DFT results

r2SCAN gives PtAg3 in P63/mmc (started as Cmcm) a computed band gap of 0.0 eV.
PBEsol predicts that copper aluminate spinel (+1% axial strain in the [111] direction) has a net moment of 0.1 μB/atom.
optB86b-vdW predicts that C2H6Hg in P21/c has a mean electron mass of 0.87 m_e.
PBEsol+D3(BJ) predicts that tetragonal AuZn2Ge in P4/mmm has a computed band gap of 0.0 eV.
rVV10 predicts that triclinic C48H26N20 in P-1 (at 3 GPa) has a lattice constant a of 6.505 Å, a lattice constant b of 10.01 Å, a lattice constant c of 13.81 Å, a density of 1.674 g/cm³, a mean distance to the nearest neighbour of 1.161 Å and a shortest distance from N to its first shell of neighbours of 1.028 Å. As measured, C48H26N20 (P-1) has a = 6.886, b = 10.615, c = 14.45 Å (single crystal, 200 K, single-crystal X-ray diffraction, on the paper's own axes).
HSE06 predicts that beta-bismuth(III) oxide (+1% axial strain in the [110] direction) has a computed smallest direct gap of 2.831 eV, an energy relative to the unstrained cell of 0.247 meV/atom and a uniaxial stress, positive in tension of 0.704 GPa. Measurements on unstrained Bi2O3 (β, tetragonal, P-421c) find a band gap of 2.58 eV.
r2SCAN predicts that Na5InF8 in C2/m has an energy of formation of -2.9 eV/atom.
rVV10 predicts that trigonal MoW3S7Te in P3m1 has a computed smallest direct gap of 0.778 eV.